DFT results

- TiW3 in P4/mmm: LDA density of states within about 0.2 eV of the Fermi level 0.698 states/eV per atom, mean Fermi velocity 5.954 10⁵ m/s
- cubic CuRu7 in No. 225: OFR2 (remark: doubtful) density of states within about 0.2 eV of the Fermi level 1.360 states/eV per atom
- IrPt2Al2 in P-3m1: sX-LDA density of states within about 0.2 eV of the Fermi level 0.141 states/eV per atom
- TaTiSi4 in Amm2: r²SCAN density of states within about 0.2 eV of the Fermi level 0.408 states/eV per atom, Drude plasma energy (mean over directions) 4.184 eV, resistivity times mean free path, ρλ (mean over directions) 14.17 10⁻¹⁶ Ω m²
- La6MnZnN2 in I4/mmm, -1.2% biaxial strain in the (110) plane: r²SCAN density of states within about 0.2 eV of the Fermi level 0.743 states/eV per atom, spin polarisation near the Fermi level -25.44 %, largest spin moment on one atom 4.515 μB
- tetragonal GeSbZr in No. 129, +2% uniaxial strain along [001]: r²SCAN density of states within about 0.2 eV of the Fermi level 0.324 states/eV per atom, energy relative to the unstrained cell 4.985 meV/atom, uniaxial stress, positive in tension 3.633 GPa
- alpha-Co in No. 194, +3% shear strain between [1-100] and [0001]: LDA (VWN) density of states within about 0.2 eV of the Fermi level 0.892 states/eV per atom, mean Fermi velocity 3.373 10⁵ m/s, spin polarisation near the Fermi level -57.16 %, largest spin moment on one atom 1.592 μB; vs experiment: unstrained Co (P63/mmc): ordered moment 1.71 μB (powder, for Co)
- orthorhombic Ag4CaP2 in No. 65, -1.6% biaxial strain in the (001) plane: MS-B86bl density of states within about 0.2 eV of the Fermi level 0.239 states/eV per atom
- monoclinic CoInSi in No. 11, +3% biaxial strain in the (010) plane: r²SCAN+rVV10 density of states within about 0.2 eV of the Fermi level 0.511 states/eV per atom, energy relative to the unstrained cell 17.73 meV/atom, mean in-plane stress, positive in tension 5.811 GPa
- hexagonal BaLiSn in No. 194: HSEsol+SOC density of states within about 0.2 eV of the Fermi level 0.890 states/eV per atom
- orthorhombic HfNbSi in No. 46: LDA density of states within about 0.2 eV of the Fermi level 0.593 states/eV per atom
- trigonal Pt2Se6Sn in No. 164, +1% biaxial strain in the (0001) plane: OFR2 density of states within about 0.2 eV of the Fermi level 0.117 states/eV per atom
- monoclinic MoNb3W2 in No. 10, +2.25% uniaxial strain along [001]: LDA (VWN) density of states within about 0.2 eV of the Fermi level 0.628 states/eV per atom
- tetragonal HfInZr in No. 129, -3.6% biaxial strain in the (110) plane: PBEsol density of states within about 0.2 eV of the Fermi level 0.833 states/eV per atom, energy relative to the unstrained cell 47.18 meV/atom, mean in-plane stress, positive in tension -10.20 GPa
- Ag2InSnSb2 in R3m, -2.25% uniaxial strain along [0001]: WC density of states within about 0.2 eV of the Fermi level 0.389 states/eV per atom
- tetragonal Cu4Ni in No. 87, +2.4% biaxial strain in the (001) plane, other dimensions held: PBEsol density of states within about 0.2 eV of the Fermi level 0.449 states/eV per atom, energy relative to the unstrained cell 14.29 meV/atom, mean in-plane stress, positive in tension 8.046 GPa